{"compound": "Ru3OsTe4Se4", "space_group": "C2/m", "method": "HSE12s", "calculated bandgap [eV]": 0.54}
{"compound": "Mo3S4Te2", "space_group": "P3m1", "method": "DFT-LDA", "remark": "doubtful: so small a gap may close between the k-points", "calculated bandgap [eV]": 0.04}
{"compound": "MoGa12", "space_group": "No. 204", "method": "DFT (PBEsol)", "calculated bandgap [eV]": 0.00}
{"compound": "Ir2AlGa", "space_group": "No. 225", "method": "DFT (PBEsol)", "calculated bandgap [eV]": 0.00}
{"compound": "C24H56BiI9N4", "space_group": "P-1", "system": "+3% uniaxial strain along [010], other dimensions held", "method": "HSE06 hybrid DFT", "calculated bandgap [eV]": 2.91, "measured": "unstrained C24H56BiI9N4 (P-1): optical gap = 1.58 eV (absorption onset)"}
{"compound": "MnRh2Pt6", "space_group": "No. 12", "system": "on the lattice of MnRh2Ni6", "method": "r2SCAN meta-GGA", "calculated bandgap [eV]": 0.00}
{"compound": "TaPt6Pb", "space_group": "No. 65", "system": "Cmmm order", "method": "HSE06 hybrid DFT", "calculated bandgap [eV]": 0.00}
{"compound": "Cd4HgO5", "space_group": "No. 12", "system": "+1.2% biaxial strain in the (001) plane", "method": "r2SCAN meta-GGA", "calculated bandgap [eV]": 0.00}
{"compound": "Mn4Fe3Pt", "space_group": "No. 69", "system": "on the lattice of Mn4Fe3Ni", "method": "PBEsol+DMFT", "calculated bandgap [eV]": 0.00}
{"compound": "InVO4", "space_group": "No. 63", "method": "HSE06 hybrid DFT", "calculated bandgap [eV]": 4.83}
{"compound": "SiSb2Te4", "space_group": "R-3m", "system": "R-3m order with 20% unlike pairs", "method": "rev-vdW-DF2", "calculated bandgap [eV]": 0.00}
{"compound": "NiAg4Al5", "space_group": "No. 156", "method": "mBEEF", "calculated bandgap [eV]": 0.00}
{"compound": "C6H10O3", "space_group": "No. 145", "method": "HSE06+D3(BJ)", "calculated bandgap [eV]": 6.39}
{"compound": "FeCu3F7", "space_group": "No. 65", "method": "DFT (PBEsol)", "calculated bandgap [eV]": 0.00}
{"compound": "Ga4Al2PSb5", "space_group": "P3m1", "method": "PBEsol0", "calculated bandgap [eV]": 1.10}
{"compound": "brookite TiO2", "space_group": "Pbca", "method": "GFN1-xTB (tight binding)", "calculated bandgap [eV]": 2.06, "measured": "band gap = 3.0 eV (brookite)"}
{"compound": "MgLa2CrO6", "space_group": "No. 148", "system": "+0.8% biaxial strain in the (0001) plane", "method": "PBEsol+DMFT", "calculated bandgap [eV]": 0.32}
{"compound": "Ba2OTe", "space_group": "No. 129", "method": "DFT-LDA", "calculated bandgap [eV]": 1.55, "measured": "optical gap = 3.0 eV (approximate value)"}
{"compound": "Sc4AgNi2Zn", "space_group": "No. 166", "method": "PBEsol+DMFT", "calculated bandgap [eV]": 0.00}
{"compound": "Cs2NaZnF6", "space_group": "Fm-3m", "system": "+1% biaxial strain in the (111) plane", "method": "r2SCAN+SOC", "calculated bandgap [eV]": 0.00}
{"compound": "MnRuGe", "space_group": "No. 194", "system": "on the lattice of MnCoGe", "method": "r2SCAN meta-GGA", "calculated bandgap [eV]": 0.00}
{"compound": "InBi", "space_group": "No. 129", "system": "+2.4% biaxial strain in the (110) plane", "method": "r2SCAN meta-GGA", "calculated bandgap [eV]": 0.00}
{"compound": "Ag3PO4", "space_group": "No. 121", "method": "r2SCANh", "calculated bandgap [eV]": 1.31}
{"compound": "LaW2SiGeC", "space_group": "P4mm", "method": "vdW-DF2", "calculated bandgap [eV]": 0.00}
{"compound": "Ag2HgGeSe4", "space_group": "No. 31", "method": "B1WC", "calculated bandgap [eV]": 0.15}
{"compound": "WTe3", "space_group": "No. 63", "system": "+5.4% shear strain between [001] and [100]", "method": "HSE06 hybrid DFT", "calculated bandgap [eV]": 0.00}
{"compound": "NaIn3As2Se2", "space_group": "P-4m2", "method": "DFT (PBEsol)", "calculated bandgap [eV]": 0.21}
{"compound": "PtCoNi2Al4", "space_group": "No. 38", "method": "HSE06 hybrid DFT", "calculated bandgap [eV]": 0.00}
{"compound": "C2N2Se3", "space_group": "No. 62", "method": "PBEsol+D3(BJ)", "calculated bandgap [eV]": 1.79}
{"compound": "CrSi2", "space_group": "Fddd", "system": "+1.12% shear strain between [010] and [100]", "method": "PBE0-1/3", "remark": "doubtful: the k-points may have missed a band edge, or a crossing of bands", "calculated bandgap [eV]": 1.78, "measured": "unstrained CrSi2 (P6222): band gap = 0.3 eV (approximate)"}
{"compound": "Zr10CrW", "space_group": "No. 2", "system": "+1.6% biaxial strain in the (001) plane, other dimensions held", "method": "HSE06 hybrid DFT", "calculated bandgap [eV]": 0.00}
{"compound": "cubic perovskite BaMoO3", "space_group": "No. 221", "method": "PBEsol+U", "calculated bandgap [eV]": 0.00}